When rhombohedral AuFeF₆ (space group R3̄, no. 148) (+1.6% biaxial strain in the (10-10) plane) is calculated with DFT (r2SCAN), the volume is 14 Å³/atom. We ran MS2 on tetragonal IrHf (space group P4/mmm, no. 123) (on the lattice of NbIr) and found that its density of states within about 0.2 eV of the Fermi level is 0.763 states/eV per atom and its mean Fermi velocity is 6.582 10⁵ m/s. We ran DFT (PBEsol) on hexagonal MoZrN₂ (space group P6̄, no. 174) and found that its volume is 11 Å³/atom. When Al (Fm-3m) is measured, the plasma energy is 14.75 eV (fcc, optical) and the product of resistivity and mean free path is 7.6 10⁻¹⁶ Ω m² (single crystal, by Fuchs' model, residual resistivity against thickness). We ran WC on fcc aluminium and found that its density of states within about 0.2 eV of the Fermi level is 0.380 states/eV per atom, its mean Fermi velocity is 14.90 10⁵ m/s, its Drude plasma energy (mean over directions) is 12.42 eV and its resistivity times mean free path, ρλ (mean over directions) is 5.033 10⁻¹⁶ Ω m². When TiRuRhAl (space group F-43m) is calculated with DFT (PBEsol), the Poisson's ratio (Hill average) is 0.263, the longitudinal speed of sound in a polycrystal is 6.864 km/s, the transverse speed of sound in a polycrystal is 3.892 km/s and the elastic Debye temperature is 539.2 K. In the lab, MoSe2 (2H, P63/mmc) shows a highest zone-centre phonon of 353 cm⁻¹ (few layers, film, 2 layers, 300 K, confocal Raman). We ran DFT (LDA) on 3R-molybdenum(IV) selenide (space group R3m, no. 160) (-1% uniaxial strain along [11-20]) (remark: without LO-TO splitting) and found that its highest zone-center phonon is 349 cm-1. We ran DFT (PBEsol) on CdHgSn2Se2 (space group Pm) and found that its density of states within about 0.4 eV of the Fermi level is 0.309 states/eV per atom, its highest zone-centre vibration of the computed cell is 153.6 cm⁻¹ and its energy of mixing from HgSnSe and CdSnSe in the P3m1 structure is 1.464 meV/atom. We ran DFT (LDA) on rhombohedral TiVCN (space group R3m, no. 160) and found that its density of states within about 0.2 eV of the Fermi level is 0.425 states/eV per atom and its mean Fermi velocity is 4.232 10⁵ m/s. We ran rVV10 on ScSeCl (space group Pmmn) and found that its shear modulus (Hill average) is 17.07 GPa, its Young's modulus (Hill average) is 43.56 GPa and its Poisson's ratio (Hill average) is 0.276. When Hf2NSe (space group P63/mmc) is calculated with DFT (PBEsol), the resistivity at 300 K is 27 μΩ cm. We ran DFT (r2SCAN) on triclinic AlCaAgTe₃ (space group P1, no. 1) and found that its formation energy is -0.8 eV/atom. When monoclinic Mg₃CaSe₄ (space group Cm, no. 8) is calculated with HSE12s, the calculated smallest direct gap is 3.552 eV. When RhAuCu4 (space group F-43m) is calculated with HISS (remark: without LO-TO splitting), the highest zone-center phonon is 360 cm-1. We ran evGW0@r2SCAN on trigonal Ga₂In₄P₃As₃ (space group P3m1, no. 156) (at 2 GPa) and found that its calculated smallest direct gap is 1.007 eV. We ran SevenNet-l3i5 (machine-learned potential) on hexagonal Ti₄C₂GeAl (space group P6̄m2, no. 187) and found that its formation energy is -0.8 eV/atom. When rhombohedral AuGeP (space group R3m, no. 160) is calculated with DFT (LDA), the calculated band gap is 0.6 eV. When orthorhombic Hg₂MgTe₃ (space group Imm2, no. 44) is calculated with DFT (PBEsol) (remark: without LO-TO splitting), the highest zone-center phonon is 244 cm-1. When monoclinic Pt₂TiSe₅Te (space group Cm, no. 8) (at 1.5 GPa) is calculated with TPSS, the density of states within about 0.2 eV of the Fermi level is 0.173 states/eV per atom. We ran r2SCAN+D3(BJ) on trigonal AlGaSeS (space group P3m1, no. 156) and found that its calculated band gap is 1.7 eV. When Ta3Ga3B (space group Imm2) is calculated with GAM, the formation energy is -0.2 eV/atom. When monoclinic Hg₂Be₂Se₃S (space group Pm, no. 6) is calculated with optPBE-vdW, the transverse speed of sound in a polycrystal is 1.978 km/s and the elastic Debye temperature is 232.9 K. When YLuCu2Te4 (space group P2/m) is calculated with DFT (PBEsol) (remark: without LO-TO splitting), the highest zone-center phonon is 189 cm-1. When CuPt-ordered InAlP2 (space group R3m) (-1% uniaxial strain along [0001]) is calculated with DFT (r2SCAN), the mean transverse strain is 0.223 %. When triclinic MoMnTa₈ (space group P1̄, no. 2) is calculated with AM05, the volume is 17 Å³/atom. When rhombohedral In₂PAs (space group R3m, no. 160) is calculated with PET-MAD-S 1.6 (machine-learned potential), the formation energy is -0.4 eV/atom. We ran SCAN+rVV10 on cubic MnTaRb₂F₆ (space group Fm3̄m, no. 225) and found that its density of states within about 0.2 eV of the Fermi level is 0.349 states/eV per atom, its spin polarisation near the Fermi level is -99.49 % and its largest spin moment on one atom is 4.503 μB. We ran DFT (LDA) on rhombohedral ditin trioxide (Sn₂O₃) (space group R3̄, no. 148) (+1.2% biaxial strain in the (0001) plane) (remark: doubtful: it relaxed to a cell whose proportions differ from the given one's by over 8%) and found that its energy relative to the unstrained cell is 2.466 meV/atom and its mean in-plane stress, positive in tension is 2.026 GPa. When Ag2HOCl (space group P4mm) is calculated with HSE06+D3(BJ), the calculated smallest direct gap is 3.312 eV. When tetragonal hafnium monosulfide (HfS) (space group I4₁md, no. 109) (on the lattice of TiS) is calculated with DFT (PBEsol), the lowest optical phonon at the zone centre (negative if imaginary) is 154.1 cm⁻¹. When rhombohedral Pb₃SnMo₄O₁₆ (space group R3, no. 146) is calculated with PET-OMAD-S (machine-learned potential), the bulk modulus is 24 GPa. When tetragonal ZnPd₅Se (space group P4/mmm, no. 123) is calculated with DFT (r2SCAN), the volume is 16 Å³/atom. We ran optB88-vdW on K2LiSb (space group F-43m) and found that its hole mass (harmonic mean over directions) is 0.391 m_e.